First-principles data

Calculations on LaIrGe₃ in I4mm (-1% (001) biaxial strain) with r2SCAN+rVV10 yield a DOS near E_F (about ±0.2 eV) of 0.274 states/eV per atom. With optB88-vdW, we obtain for NbRu in P4/mmm (at a pressure of 3 GPa) a DOS near E_F (about ±0.2 eV) of 1.225 states/eV per atom and a mean Fermi speed of 4.482 10⁵ m/s. With PBE, we obtain for NiAl2 in P-3m1 a DOS near E_F (about ±0.2 eV) of 0.417 states/eV per atom. Calculations on LaInBi in I4₁md with r2SCAN+rVV10 yield a DOS near E_F (about ±0.2 eV) of 0.441 states/eV per atom. Calculations on a sheet of VS2 (-3% uniaxial strain in its plane, at right angles to a shortest lattice vector) with LDA yield a DOS near E_F (about ±0.2 eV) of 0.809 states/eV per atom, a spin polarisation near the Fermi level of -7.97 % and a maximum local spin moment of 0.426 Bohr magnetons. With r2SCAN, we obtain for purple plague (AuAl2) in Fm-3m (-1% uniaxial strain along [111]) a DOS near E_F (about ±0.2 eV) of 0.294 states/eV per atom, a mean Fermi speed of 11.11 10⁵ m/s, a strain energy E_s of 0.937 meV/atom and a uniaxial stress (tension positive) of -1.583 GPa. With rev-vdW-DF2, we obtain for TaPtSe₂Te₂ in P2/m (remark: doubtful: the average over energy may be far from the value at the Fermi level itself, and can even change the other way) a DOS near E_F (about ±0.2 eV) of 0.611 states/eV per atom. With r2SCAN, we obtain for hcp palladium a DOS near E_F (about ±0.2 eV) of 2.211 states/eV per atom and a mean Fermi speed of 2.361 10⁵ m/s. With r2SCAN, we obtain for ZrTi3Si2Ge2 in Pm (at 12 GPa) a DOS near E_F (about ±0.2 eV) of 0.341 states/eV per atom. With r2SCAN, we obtain for Pd₄AuCuSn₂ in Amm2 a DOS near E_F (about ±0.2 eV) of 0.407 states/eV per atom. With LDA, we obtain for Ni in Fm-3m a DOS near E_F (about ±0.2 eV) of 1.715 states/eV per atom, a mean Fermi speed of 2.785 10⁵ m/s, a spin polarisation near the Fermi level of -78.01 % and a maximum local spin moment of 0.594 Bohr magnetons. Measurements on Ni (Fm-3m) find an ordered moment of 0.62 μB (for Ni, neutron scattering). Calculations on tantalum metal in Im-3m with PBE+SOC yield a DOS near E_F (about ±0.2 eV) of 1.404 states/eV per atom and a mean Fermi speed of 5.739 10⁵ m/s. Calculations on AgAu₂Sb in R-3m (at a pressure of 4.5 GPa) with PBEsol yield a DOS near E_F (about ±0.2 eV) of 0.412 states/eV per atom. With RPBE, we obtain for NiAs-type MoN in P63/mmc (+2% uniaxial strain along [1-100]) (remark: doubtful: the k-mesh, or the interpolation on it, may be too coarse) a DOS near E_F (about ±0.2 eV) of 0.483 states/eV per atom and a mean Fermi speed of 6.692 10⁵ m/s. With LDA (VWN), we obtain for β-tin silicon a DOS near E_F (about ±0.2 eV) of 0.354 states/eV per atom and a mean Fermi speed of 12.67 10⁵ m/s. Calculations on gold (at a pressure of 7.5 GPa) with LDA yield a DOS near E_F (about ±0.2 eV) of 0.274 states/eV per atom and a mean Fermi speed of 13.63 10⁵ m/s.